Compound, Symmetry, System, Functional, Remark, Result, experiment
CoIn2Ni9, P4/mmm, -, MACE-MPA-0 (machine-learned potential), -, shear modulus (Hill average) 76.99 GPa; Young's modulus (Hill average) 200.3 GPa; elastic constant C11 242.2 GPa; elastic constant C12 129.4 GPa; elastic constant C13 137.3 GPa; elastic constant C33 218.1 GPa, -
ordered In0.5Al0.5Sb0.5As0.5, "P3m1, #156", -, PET-MAD-S 1.6+D3(BJ) (machine-learned potential), -, shear modulus (Hill average) 25.67 GPa; Young's modulus (Hill average) 66.68 GPa; elastic constant C11 93.37 GPa; elastic constant C12 41.87 GPa; elastic constant C13 28.11 GPa; elastic constant C33 114.1 GPa, -
ordered Ga0.875Al0.125Se, "P3m1, #156", -, rVV10, -, shear modulus (Hill average) 17.35 GPa; Young's modulus (Hill average) 43.91 GPa; elastic constant C11 86.62 GPa; elastic constant C12 24.03 GPa; elastic constant C13 11.74 GPa, -
HfCuSn, "Pnma, #62", -, SevenNet-0 (machine-learned potential), -, shear modulus (Hill average) 18.54 GPa; Young's modulus (Hill average) 52.64 GPa; Poisson's ratio (Hill average) 0.420; longitudinal speed of sound in a polycrystal 3.528 km/s; transverse speed of sound in a polycrystal 1.313 km/s; elastic Debye temperature 167.6 K, -
La2S2HF, "P-6m2, #187", in the La2Se2HF lattice, PET-MAD-S 1.6+D3(BJ) (machine-learned potential), -, shear modulus (Hill average) 33.74 GPa; Young's modulus (Hill average) 85.76 GPa; elastic constant C11 129.0 GPa; elastic constant C12 64.56 GPa; elastic constant C13 21.66 GPa; elastic constant C33 103.0 GPa, -
In4SnC2Se, "P-6m2, #187", -, PET-OMat-S (machine-learned potential), -, shear modulus (Hill average) 32.37 GPa; Young's modulus (Hill average) 84.06 GPa; elastic constant C11 130.0 GPa; elastic constant C12 45.91 GPa; elastic constant C13 36.70 GPa; elastic constant C33 127.5 GPa, -
Hf2Ti2IrCu, "P4/mmm, #123", -, PET-MAD-S 1.6 (machine-learned potential), -, shear modulus (Hill average) 63.42 GPa; Young's modulus (Hill average) 165.4 GPa; elastic constant C11 208.3 GPa; elastic constant C12 110.6 GPa; elastic constant C13 113.0 GPa; elastic constant C33 179.0 GPa, -
AgCuIn2Te4, "I-42m, #121", -, PET-OMat-S+D3(BJ) (machine-learned potential), -, shear modulus (Hill average) 14.85 GPa; Young's modulus (Hill average) 40.21 GPa; elastic constant C11 58.18 GPa; elastic constant C12 40.66 GPa; elastic constant C13 39.67 GPa; elastic constant C33 55.51 GPa, -
V7AlN2, "Fm-3m, #225", -, DFT-r2SCAN, -, shear modulus (Hill average) 75.20 GPa; Young's modulus (Hill average) 203.6 GPa; elastic constant C11 340.6 GPa; elastic constant C12 177.3 GPa; elastic constant C44 71.20 GPa; Poisson's ratio (Hill average) 0.354, -
Sc3Ni2Cd, "P4/mmm, #123", -, PET-OMat-S (machine-learned potential), -, shear modulus (Hill average) 39.04 GPa; Young's modulus (Hill average) 101.6 GPa; elastic constant C11 139.2 GPa; elastic constant C12 56.99 GPa; elastic constant C13 65.59 GPa; elastic constant C33 114.6 GPa, -
Zn3Lu4Ga, "P4/mmm, #123", -, PET-OMAD-S (machine-learned potential), -, shear modulus (Hill average) 35.65 GPa; Young's modulus (Hill average) 92.28 GPa; elastic constant C11 102.4 GPa; elastic constant C12 59.53 GPa; elastic constant C13 61.69 GPa; elastic constant C33 102.0 GPa, -
RbBiS2, "R-3m, #166", -, PET-OMat-S (machine-learned potential), -, shear modulus (Hill average) 21.40 GPa; Young's modulus (Hill average) 53.95 GPa; elastic constant C11 70.05 GPa; elastic constant C12 18.55 GPa; elastic constant C13 24.48 GPa; elastic constant C33 62.62 GPa, -
HgZnSeTe, R3m, -, DFT-PBEsol, -, shear modulus (Hill average) 18.79 GPa; Young's modulus (Hill average) 50.19 GPa; elastic constant C11 80.16 GPa; elastic constant C12 37.49 GPa; elastic constant C13 33.59 GPa; elastic constant C33 88.81 GPa, -
NaCrSe2, "P-3m1, #164", -, DFT-PBEsol, -, shear modulus (Hill average) 30.78 GPa; Young's modulus (Hill average) 77.38 GPa; elastic constant C11 106.3 GPa; elastic constant C12 34.89 GPa; elastic constant C13 28.80 GPa; elastic constant C33 83.94 GPa, -
Fe4CuPd2Ni, "P4/mmm, #123", -, EAM (force field), -, shear modulus (Hill average) 43.89 GPa; Young's modulus (Hill average) 119.4 GPa; elastic constant C11 224.3 GPa; elastic constant C12 70.56 GPa; elastic constant C13 129.7 GPa; elastic constant C33 173.4 GPa, -
Pt3Mg, "I4/mmm, #139", -, MACE-MPA-0 (machine-learned potential), -, shear modulus (Hill average) 63.79 GPa; Young's modulus (Hill average) 169.1 GPa; elastic constant C11 216.6 GPa; elastic constant C12 137.7 GPa; elastic constant C13 131.6 GPa; elastic constant C33 218.6 GPa, -
Cu2TeI6, "R-3, #148", -, PET-MAD-S 1.6+D3(BJ) (machine-learned potential), -, shear modulus (Hill average) 8.11 GPa; Young's modulus (Hill average) 20.79 GPa; elastic constant C11 35.58 GPa; elastic constant C12 14.45 GPa; elastic constant C13 7.81 GPa; elastic constant C33 20.15 GPa, -
Zn2GeO4 (zinc germanate), "I-42d, #122", -, DFT-PBEsol, -, shear modulus (Hill average) 37.17 GPa; Young's modulus (Hill average) 100.3 GPa; elastic constant C11 135.9 GPa; elastic constant C12 98.77 GPa; elastic constant C13 95.25 GPa, -
Co (cobalt), "Fm-3m, #225", -, MACE-MPA-0 (machine-learned potential), -, shear modulus (Hill average) 105.5 GPa; Young's modulus (Hill average) 270.4 GPa; elastic constant C11 292.7 GPa; elastic constant C12 162.9 GPa; elastic constant C44 146.1 GPa; Poisson's ratio (Hill average) 0.281, "Young's modulus 199.7 GPa (β (fcc), 298 K), C11 225 GPa (298 K), C12 160 GPa (298 K), C44 92 GPa (298 K), Poisson's ratio 0.337 (β (fcc), 298 K); Co (ε, hcp, P63/mmc): shear modulus 77.3 GPa"
Ti2W2C3, "R-3m, #166", -, PET-OMat-S (machine-learned potential), doubtful: the cell is unstable against strain in DFT, shear modulus (Hill average) 64.41 GPa; Young's modulus (Hill average) 172.6 GPa; elastic constant C11 425.5 GPa; elastic constant C12 143.0 GPa; elastic constant C13 135.0 GPa; elastic constant C33 158.8 GPa, -
AgYS2O8, C2/m, -, MACE-MPA-0 (machine-learned potential), doubtful: it relaxed to a cell whose proportions differ from the given one's by over 8%, shear modulus (Hill average) 13.21 GPa; Young's modulus (Hill average) 33.51 GPa; Poisson's ratio (Hill average) 0.268; longitudinal speed of sound in a polycrystal 3.635 km/s; transverse speed of sound in a polycrystal 2.046 km/s; elastic Debye temperature 263.3 K, -
ordered Cd0.25Hg0.75S0.25Te0.75, "Pmm2, #25", -, DFT-PBEsol, -, shear modulus (Hill average) 14.45 GPa; Young's modulus (Hill average) 39.16 GPa; Poisson's ratio (Hill average) 0.356; longitudinal speed of sound in a polycrystal 2.963 km/s; transverse speed of sound in a polycrystal 1.403 km/s; elastic Debye temperature 148.1 K, -
CoRu2Ni, "P4/mmm, #123", -, PET-OMat-S (machine-learned potential), -, shear modulus (Hill average) 120.0 GPa; Young's modulus (Hill average) 308.2 GPa; elastic constant C11 388.7 GPa; elastic constant C12 138.6 GPa; elastic constant C13 188.0 GPa; elastic constant C33 331.7 GPa, -
FrCsNaSb, "P-3m1, #164", -, PET-MAD-S 1.6+D3(BJ) (machine-learned potential), -, shear modulus (Hill average) 8.22 GPa; Young's modulus (Hill average) 20.35 GPa; elastic constant C11 23.94 GPa; elastic constant C12 7.31 GPa; elastic constant C13 8.77 GPa; elastic constant C33 19.05 GPa, -